Simulation summary

Within DFT-r2SCAN, Heusler Co₂SnTi [Fm3̄m, #225] is found to have a spin contribution to the Co magnetic moment of 1.25 μB and a spin contribution to the Ti magnetic moment of 0.23 μB. Measurements on it find an ordered moment of 1.03 μB (for Co, Moment per Co).